{"compound": "Sn2MgO3", "space_group": "Pmn21", "system": "-1% biaxial strain in the (001) plane", "method": "HSE", "mean electron effective mass [electron masses]": 0.44}
{"compound": "triclinic La₂AgAuO₄", "space_group": "P1̄", "system": "+2% uniaxial strain parallel to [010]", "method": "HSE", "mean electron effective mass [electron masses]": 0.59}
{"compound": "rhombohedral BaBi₂O₄", "space_group": "R3̄m", "method": "r2SCAN+D4", "mean electron effective mass [electron masses]": 1.86}
{"compound": "monoclinic As₂SO₂", "space_group": "C2", "method": "GLLB-SC", "mean electron effective mass [electron masses]": 0.92}
{"compound": "C2H3N", "space_group": "P21/c", "system": "at 1.5 GPa", "method": "DFT-LDA", "mean electron effective mass [electron masses]": 1.39}
{"compound": "monoclinic CdBH₅", "space_group": "C2/c", "system": "(001) plane strained biaxially by -1.5%", "method": "HSE", "mean electron effective mass [electron masses]": 0.59}
{"compound": "triclinic HgGa₂S₂Se₂", "space_group": "P1", "method": "DFT-LDA", "mean electron effective mass [electron masses]": 0.13}
{"compound": "orthorhombic AtIBr₂", "space_group": "Cmc2₁", "method": "rVV10", "mean electron effective mass [electron masses]": 0.18}
{"compound": "orthorhombic Bi₂TeO₆", "space_group": "Aea2", "system": "biaxially strained by +1.5% in the (001) plane, cell otherwise fixed", "method": "r²SCAN", "mean electron effective mass [electron masses]": 0.48}
{"compound": "rhombohedral In₂AlGaSe₆", "space_group": "R3m", "system": "+0.75% uniaxial strain parallel to [112̄0]", "method": "rev-vdW-DF2", "mean electron effective mass [electron masses]": 0.10}
{"compound": "tetragonal WO₃", "space_group": "P4/nmm", "system": "sheared by +4.5% between the [100] and [001] axes", "method": "vdW-DF3-opt2", "remark": "doubtful", "mean electron effective mass [electron masses]": 0.25, "lab value": "unstrained WO3 (P21/c): electron mass 0.9 m_e (298 K, approximate value)"}
{"compound": "half-Heusler TiPtGe", "space_group": "F-43m", "system": "+2.4% shear strain between [001] and [110]", "method": "SCAN+rVV10", "remark": "doubtful", "mean electron effective mass [electron masses]": 0.58}
{"compound": "ZrS3", "space_group": "P21/m", "system": "-2.25% uniaxial strain along [001]", "method": "r2SCAN+D3(BJ)", "remark": "doubtful: two programs disagree under rev-vdW-DF2", "mean electron effective mass [electron masses]": 0.82}
{"compound": "Lu2InGaC2O2", "space_group": "P3m1", "method": "GGA-PBEsol", "mean electron effective mass [electron masses]": 0.27}
{"compound": "AgAlGeSe4", "space_group": "I-4", "method": "HSE", "mean electron effective mass [electron masses]": 0.21}
{"compound": "SnO", "space_group": "Cmce", "system": "at 2 GPa", "method": "HSE06+D3", "mean electron effective mass [electron masses]": 0.27}
{"compound": "tetragonal Pb₂LiCuS₂F₂", "space_group": "P4̄m2", "method": "rSCAN", "mean electron effective mass [electron masses]": 0.41}
{"compound": "sphalerite-type CdSe", "system": "biaxially strained by +2.4% in the (110) plane, cell otherwise fixed", "method": "mBEEF", "mean electron effective mass [electron masses]": 0.10, "lab value": "CdSe (F-43m): electron mass 0.119 m_e (film, doped, 10.5 nm, 4.2 K, cyclotron resonance)"}
{"compound": "rhombohedral BSiAsN₄", "space_group": "R3", "method": "r²SCAN", "remark": "doubtful", "mean electron effective mass [electron masses]": 0.68}
{"compound": "monoclinic CsRbAg₆Te₄", "space_group": "C2/m", "system": "+0.8% uniaxial strain parallel to [001]", "method": "r²SCAN", "mean electron effective mass [electron masses]": 0.70}
{"compound": "hexagonal ZnSnSSe", "space_group": "P6₃mc", "system": "(0001) plane strained biaxially by +0.5%", "method": "GLLB-SC", "mean electron effective mass [electron masses]": 0.46}
{"compound": "stannite-type CuMn₂InSe₄", "space_group": "I4̄2m", "system": "+0.5% uniaxial strain parallel to [110]", "method": "r²SCAN", "mean electron effective mass [electron masses]": 0.23}
{"compound": "C7H7NO2S4", "space_group": "P21/c", "method": "rMS-RPBEl", "remark": "doubtful", "mean electron effective mass [electron masses]": 3.77}
{"compound": "tetragonal Ca₃HfGeO₇", "space_group": "I4mm", "method": "SCAN", "mean electron effective mass [electron masses]": 0.53}